We ran PBEsol on rock-salt scandium monoarsenide (#225) (-2.4% (001) biaxial strain) and found that its ρ$_0$ × λ (∥ c) is 36.47 10⁻¹⁶ Ω m², its strain-induced change in total energy is 18.41 meV/atom and its ⟨σ$_∥$⟩ (tension positive) is -6.575 GPa.

When TaN (P63/mmc) is calculated with r2SCAN (remark: doubtful), the mean carrier speed at the Fermi energy is 4.948 10⁵ m/s.

Experimentally, unstrained Cs2SnCl6 (Fm-3m) has a volume of 30.77 Å³/atom (diffraction). When vacancy-ordered double perovskite cesium chlorostannate (#225) (-1% (001) biaxial strain) is calculated with SevenNet-0 (machine-learned potential), the mean atomic volume is 34.5 Å³ per atom.

In the lab, LiF (NaCl structure, Fm-3m) at ambient pressure shows a bulk modulus of 67.1 GPa (298 K, adiabatic). We ran PBE on LiF (Fm-3m) (at 20 GPa) and found that its bulk modulus K is 144 GPa.

We ran LDA on CsCl-type GaRu (under biaxial strain of +2% in the (110) plane, other dimensions fixed) and found that its density of electronic states g(E) within roughly 0.2 eV on either side of the Fermi level is 0.929 states/eV per atom, its mean carrier speed at the Fermi energy is 4.664 10⁵ m/s, its isotropically averaged Drude plasma energy is 7.486 eV, its direction-averaged resistivity scaling figure of merit (ρ$_{0λ}$) is 5.689 10⁻¹⁶ Ω m², its strain-induced change in total energy is 17.02 meV/atom and its ⟨σ$_∥$⟩ (tension positive) is 10.01 GPa.

We ran PBEsol on AsBa$_2$Bi$_3$Mg$_4$ (#8) and found that its bulk modulus K is 38 GPa.

We ran rSCAN on rock-salt lanthanum monophosphide (under 2 GPa) (remark: doubtful: so small a gap may close between the k-points) and found that its calculated energy gap is 0.02 eV.

When B$_2$NP (#115) (-1.5% (001) biaxial strain) is calculated with GFN1-xTB (tight binding), the electron effective mass is 0.95 mₑ.

We ran LAK on Al$_4$OsRu$_3$ (#229) and found that its E$_{form}$ is -0.69 eV per atom.

When A15 W3Si (Pm-3n) is calculated with PBEsol, the mean atomic volume is 14.7 Å³ per atom.

When NbC (Fm-3m) is measured, the bulk modulus is 281 GPa (powder, synchrotron X-ray diffraction in a diamond anvil cell to 38 GPa). We ran PBE on B1 columbium carbide and found that its bulk modulus K is 302 GPa.

When WPdSi (F-43m) is calculated with PET-OMat-S (machine-learned potential), the mean atomic volume is 17.2 Å³ per atom.

When hcp metallic silver (under biaxial strain of +1% in the (0001) plane, other dimensions fixed) is calculated with r2SCAN (remark: without LO-TO splitting), the highest phonon wavenumber at q = 0 (without LO–TO splitting) is 160 1/cm.

Measurements on unstrained PbS (Fm-3m) find a volume of 25.91 Å³/atom (150 K, diffraction). When galena (lead monosulfide) (#225) (-1.5% (001) biaxial strain) is calculated with r2SCAN, the mean atomic volume is 26.0 Å³ per atom.

We ran r2SCAN on AsB$_2$N (#115) (under biaxial strain of +2% in the (100) plane, other dimensions fixed) and found that its strain-induced change in total energy is 12.43 meV/atom and its ⟨σ$_∥$⟩ (tension positive) is 10.24 GPa.

When CuInSe2 (R-3m) is calculated with PBEsol, the C11 is 60.96 GPa, the C12 is 28.74 GPa, the C13 is 42.45 GPa, the C33 is 183.5 GPa and the C44 is 1.57 GPa.

We ran LDA on AsInNSb (#156) and found that its density of electronic states g(E) within roughly 0.2 eV on either side of the Fermi level is 0.062 states/eV per atom.

We ran LDA on C$_2$TaTi (#166) and found that its mean atomic volume is 10.2 Å³ per atom.

When unstrained CdTe (F-43m) is measured, the volume is 34.01 Å³/atom (diffraction). We ran SCAN on cadmium(II) telluride (+2% (001) biaxial strain) and found that its mean atomic volume is 34.9 Å³ per atom.

Experimentally, unstrained Cd (P63/mmc) has a band gap of 0 eV (a metal, no gap). We ran r2SCAN on hcp elemental cadmium (+4.5% [0001]/[11$\bar{2}$0] shear strain) and found that its calculated energy gap is 0.00 eV.

Experimentally, PbTiO3 (P4mm) has a volume of 12.68 Å³/atom (298 K, diffraction). We ran PBEsol on tetragonal PbTiO3 (P4mm) and found that its mean atomic volume is 12.7 Å³ per atom.

When As$_3$SbSn$_4$ (#221) is calculated with AM05 (remark: doubtful: it includes the strain energy of another functional's geometry), the E$_{form}$ is -0.04 eV per atom.

When Al3P2As (P3m1) is calculated with LDA, the mean atomic volume is 20.8 Å³ per atom.

When GaIn$_2$PSb$_2$ (#119) is calculated with PET-OMAD-S (machine-learned potential), the C44 is 32.51 GPa, the Hill-averaged Poisson ratio is 0.289, the estimated Vickers hardness (empirical correlation) is 3.720 GPa, the longitudinal wave speed c$_L$ in a polycrystal is 3.914 km s⁻¹, the polycrystalline transverse sound velocity is 2.133 km s⁻¹ and the θ$_D$^el is 229.7 K.